DFT results

## FeGa [P4/mmm]
r²SCAN results
volume: 13.0 Å³ per atom
measured: FeGa (R-3m): volume 13.33 Å³/atom (diffraction)

## Hf4LaZn8 [P6/mmm]
r²SCAN results
volume: 17.9 Å³ per atom